DFT results

| Formula | Symmetry | Functional | Formation energy [eV per atom] | observed |
|---|---|---|---|---|
| Gd2Cl3 | C2/m | r2SCAN+rVV10 | -2.19 | - |
| rhombohedral KPO$_{2}$NH | R$\bar{3}$ | r2SCAN | -1.69 | - |
| cubic PbTe$_{2}$ | Pa$\bar{3}$ | r2SCAN+rVV10 | -0.26 | - |
| rhombohedral MnGe$_{2}$Se$_{4}$ | R$\bar{3}$m | r2SCAN+rVV10 | -0.43 | - |
| B2 CuPd | Pm$\bar{3}$m | r2SCAN | -0.12 | formation enthalpy = -25.3 kJ/mol, or -0.131 eV/atom |
| mäkinenite (NiSe) | - | r2SCAN | -0.34 | NiSe (phase not stated): formation enthalpy = -14.7 kcal/mol, or -0.319 eV/atom (precipitated) |
| HoAlO3 | Pnma | r2SCAN | -3.68 | - |
| orthorhombic InHoBa$_{2}$Se$_{5}$ | Cmc2$_{1}$ | r2SCAN+rVV10 | -1.94 | - |